TiVCo2Si2 (space group Pmc21) (-1.2% uniaxial strain along [001]) was studied in DFT-PBE, where its lattice parameter along the a axis equals 3.648 Å, its b equals 6.885 Å, its unit cell dimension c equals 5.951 Å, its density equals 6.063 g/cc, its mean nearest-neighbour (NN) spacing equals 2.357 Å and its shortest Co nearest-neighbour distance equals 2.243 Å.
CaTa2O6 (space group Fm-3m) was studied in SevenNet-0 (machine-learned potential), where its volume per atom equals 14 Å^3/atom. When CaTa2O6 (Pnma) is measured, the volume is 12.41 Å³/atom (diffraction).
Within PET-OMat-S (machine-learned potential), tetragonal MnFeAl2 (space group P4/mmm) is found to have a volume per atom of 12 Å^3/atom.
Within MACE-MPA-0+D3(BJ) (machine-learned potential), orthorhombic ordered Sn0.5Ge0.25Si0.25O2 (space group Cmmm) (uniaxial [010] strain of -1%) is found to have a ΔE vs. the undeformed cell of 1.358 meV atom⁻¹ and a σ (uniaxial, tension positive) of -4.295 GPa.
trigonal Sc2GaN3 (space group P-3m1) (in the Sc2AlN3 lattice) was studied in HSEsol, where its calculated E_gap equals 1.8 eV.
Si2TeS3 (space group C2) was studied in DFT (r2SCAN), where its calculated minimum vertical band gap equals 2.532 eV.
Within DFT (r2SCAN), tetragonal BaZrO3 (space group I4/mcm) (uniaxial [001] strain of -1%) is found to have a calculated E_gap of 3.8 eV. In the lab, unstrained BaZrO3 (Pm-3m) shows a band gap of 5.02 eV (powder, diffuse reflectance).
CsCl-type LaZn (space group Pm-3m) was studied in PW91 (remark: without LO-TO splitting), where its highest Γ-point phonon frequency equals 113 cm⁻¹.
cubic VFeBi (space group F-43m) was studied in AM05, where its volume per atom equals 17 Å^3/atom.
Within LDA+U, hexagonal LiScTa (space group P6_3/mmc) is found to have a density of states N(E) averaged over approximately EF ± 0.2 eV of 1.331 states/eV per atom.
LiCr2InF8 (space group I422) (+2.4% biaxial strain in the (001) plane) was studied in DFT-PBE, where its electron band mass equals 0.74 m₀.
monoclinic ordered Mg0.5Zn0.5Se (space group Cm) was studied in DFT-PBEsol, where its E_f equals -0.9 eV/atom.
Within DFT-PBE, ReSTe (space group F-43m) (+3% shear strain between [001] and [110]) is found to have a mean nearest-neighbour (NN) spacing of 2.502 Å, a shortest Te nearest-neighbour distance of 2.802 Å and a longest Te bond length in the first coordination shell of 2.846 Å.
PbBr2 (space group Cmce) (+0.5% biaxial strain in the (001) plane) was studied in hybrid DFT (HSE06), where its calculated minimum vertical band gap equals 3.460 eV. Experimentally, unstrained PbBr2 (Pnma) has an optical gap of 3.97 eV (8 K, polarized reflectance).
Within PBE+D3(BJ), hexagonal AlBNP (space group P-6m2) (biaxially strained by -1.6% in the (0001) plane) is found to have a volume per atom of 14 Å^3/atom.
Within DFT-PBEsol, monoclinic CuZr2 (space group C2/m) (biaxially strained by -2.4% in the (010) plane) is found to have a volume per atom of 18 Å^3/atom. Measurements on unstrained CuZr2 (I4/mmm) find a volume of 19.33 Å³/atom (diffraction).
rutile-type ZrO2 (space group P42/mnm) was studied in rigid-ion Morse (force field), where its isotropic shear modulus μ (Hill approximation) equals 115.4 GPa, its VRH Young's modulus equals 302.2 GPa, its second-order elastic constant C11 equals 335.5 GPa, its second-order elastic constant C12 equals 247.9 GPa, its second-order elastic constant C13 equals 182.9 GPa and its second-order elastic constant C33 equals 484.3 GPa. Experiment gives ZrO2 (monoclinic, P21/c) a shear modulus of 97 GPa (polycrystal, extrapolated to zero porosity). Experiment gives ZrO2 (phase not stated) a Young's modulus of 200 GPa (ceramic, in tension).
Within DFT-PBEsol, tetragonal InSn2NbO6 (space group P4/mmm) is found to have a volume per atom of 14 Å^3/atom.
Within PET-OMAD-S (machine-learned potential), trigonal MgCdZnO3 (space group P3m1) (uniaxially strained by +4.5% along [0001], zero transverse strain) is found to have a lowest Γ-point phonon frequency excluding acoustic modes (imaginary reported as negative) of 64.49 cm⁻¹.
Within DFT (r2SCAN), orthorhombic ordered Si0.5Sn0.5 (space group Pmma) is found to have a lowest Γ-point phonon frequency excluding acoustic modes (imaginary reported as negative) of 63.81 cm⁻¹.
Within DFT (r2SCAN), monoclinic ordered Zn0.5Cd0.5WO4 (space group P2) (uniaxial [100] strain of +0.8%) is found to have a longest W bond length in the first coordination shell of 2.102 Å and an average strain perpendicular to the loading direction of -0.276 %.
Within SevenNet-0 (machine-learned potential), tetragonal Mg2ZnO3 (space group I4/mmm) (biaxially strained by +1.5% in the (001) plane) is found to have a volume per atom of 10 Å^3/atom.
ZrNbN2 (space group I41/amd) was studied in PET-MAD-S 1.6 (machine-learned potential), where its E − E(P3m1) equals -287.3 meV atom⁻¹.
Within DFT (r2SCAN), tetragonal BaTe2 (space group I4/mcm) (+2% biaxial strain in (001), no Poisson relaxation) is found to have an electron band mass of 0.38 m₀.